Calculated properties

Compound & Symmetry & Case & Theory & Remark & Calculated band gap [eV] & experiment \\
\hline
ordered Hg$_{0.5}$Zn$_{0.5}$S & #33 & (010) face, thickness t = 15.9 Å & HSE06 & - & 2.14 & - \\
Ag$_{2}$HgGeS$_{3}$Te & #8 & (010) face, thickness t = 8.0 Å & r²SCAN & - & 1.79 & - \\
Ru$_{2}$Cu$_{3}$Al$_{5}$ & #12 & - & HSE03 & - & 0.00 & - \\
Nb3V3Mo6Si4 & P1 & - & PBEsol & - & 0.00 & - \\
Ba$_{2}$CdP$_{2}$ & #36 & (110) face, thickness t = 12.9 Å & PBEsol & - & 0.78 & - \\
RuRhAl$_{2}$ & #225 & (110) face, thickness t = 6.3 Å & r²SCAN & - & 0.00 & - \\
gallium(III) phosphide (GaP) & #166 & (0001) face, thickness t = 19.1 Å & WC & - & 0.00 & bulk GaP (phase not stated): band gap 2.24 eV (indirect, fundamental absorption edge) \\
ZrAu$_{2}$Al$_{2}$ & #129 & - & HSE06 & - & 0.00 & - \\
scandium niobate (ScNbO$_{4}$) & #65 & - & evGW@r2SCAN & - & 4.21 & ScNbO4 (monoclinic wolframite-type, P2/c): band gap 4.8 eV (powder, UV-vis diffuse reflectance) \\
WRuO$_{4}$ & #65 & - & r²SCAN & - & 0.00 & - \\
Bi$_{6}$Se$_{2}$S$_{4}$Te$_{3}$ & #8 & - & LDA & - & 0.98 & - \\
NaAcTe$_{2}$ & - & film, in (11-20) orientation,, film thickness ~9 Å, {110}-oriented with respect to the parent cubic axes, La in place of the outermost Ac & r²SCAN & - & 2.00 & - \\
La$_{2}$Ru$_{2}$Ga$_{2}$C & #12 & (010) face, thickness t = 10.6 Å & HSE06 & - & 0.00 & - \\
MnPt$_{2}$Cu$_{6}$ & #12 & - & BEEF-vdW & not the ground state & 0.00 & - \\
Ca$_{2}$SnSe$_{4}$ & #55 & (010) face, thickness t = 17.5 Å & r2SCAN+SOC & - & 0.77 & - \\
Hf$_{4}$TaN$_{4}$ & #87 & - & r2SCAN+SOC & - & 0.00 & - \\
ordered AlAs$_{0.5}$Sb$_{0.5}$ & #38 & (010) face, thickness t = 8.1 Å & HSE06 & - & 0.00 & - \\
In$_{3}$Al$_{2}$N$_{4}$As & #160 & (11-20) face, thickness t = 7.0 Å & r²SCAN & - & 0.50 & - \\
TiCrC & #160 & (11-20) face, thickness t = 8.9 Å & r²SCAN & - & 0.00 & - \\
RhCoZnSn & #216 & (110) face, thickness t = 4.3 Å & HISS & - & 0.00 & - \\
willemite (zinc silicate) & - & - & DD-RSH-CAM & - & 7.25 & band gap 5.4 eV (willemite) \\
KTlS & P21/m & (100) surface, 5.6 Å film & HSE06 & - & 2.24 & - \\
CaCoF$_{4}$ & #88 & (001) face, thickness t = 5.5 Å & PBEsol+DMFT & doubtful: the differences between the cells may be largely numerical noise or rounding & 4.89 & - \\
KCuFCl$_{2}$ & #140 & (100) face, thickness t = 3.5 Å & PBEsol+DMFT & - & 3.27 & - \\